First-principles data

Ti3Cu2 (I4/mmm) was studied in PBEsol, where its DOS near E_F (about ±0.2 eV) equals 1.077 states/eV per atom, its Voigt–Reuss–Hill shear modulus equals 57.39 GPa, its VRH Young's modulus equals 151.1 GPa, its second-order elastic constant C11 equals 185.7 GPa, its second-order elastic constant C12 equals 108.8 GPa and its second-order elastic constant C13 equals 117.1 GPa. A neutral S vacancy (next to 4 Ni) in CoNi5S8 (I-4m2) (28-atom cell) was studied in HSEsol, where its DOS near E_F (about ±0.4 eV) equals 0.298 states/eV per atom. Within HSE12, the (110) face of Ta4Ru5Zn (P4/mmm) (4.5 Å thick film) is found to have an electron work function of 4.56 eV. The (100) face of EuZn2Sn2 (P4/nmm) (6.8 Å thick film) was studied in PBEsol, where its calculated energy gap equals 0.00 eV. Within PBEsol, hexagonal diamond Si is found to have a volume of 20.1 Å^3/atom. When Si (Fd-3m) is measured, the volume is 20.02 Å³/atom (diffraction). The Pt_{Li} defect (site 3 of 3) in Li3TaO4 (P2/c) (site fraction 1/12) was studied in MACE-MPA-0+D3(BJ) (machine-learned potential), where its substitutional energy equals 7.02 eV. A neutral La vacancy in SrLa2RuO6 (R-3) (30-atom cell) was studied in HSE12s, where its calculated widest band gap in the vicinity of the Fermi level equals 2.775 eV, its calculated energy of the lowest unoccupied state relative to the highest occupied state equals 2.775 eV, its cell spin magnetic moment equals 9 μB and its highest spin moment of any atom equals 2.279 μB. The (110) face of Y2ZnAl (P4/mmm) (5.0 Å thick film) was studied in HSE12+SOC, where its electron work function equals 3.39 eV. The neutral Vac_{N} defect (site 5 of 5) in Nb3Mo3CN5 (P3m1) (cell size N_atoms = 48) was studied in HSE06, where its DOS near E_F (about ±0.4 eV) equals 0.397 states/eV per atom. The Ag_{Au} defect in Au2Sn3 (R-3c) (site fraction 1/12) was studied in HSE06, where its DOS near E_F (about ±0.4 eV) equals 0.379 states/eV per atom. Within HSE12s, a (110)-cut slab of Pd2AuBi (~9 Å thick, outermost Au replaced by Cu) is found to have a calculated energy gap of 0.00 eV. Within r2SCAN+rVV10, HfZrNb2Se6Te2 (Pm) is found to have a theoretical density of 6.618 g cm⁻³, an average nearest-neighbor distance ⟨d_NN⟩ of 2.658 Å, a unit-cell parameter a of 6.359 Å, a b-axis length of 3.664 Å, a lattice parameter c of 12.76 Å and a β (conventional cell) of 90.10 °.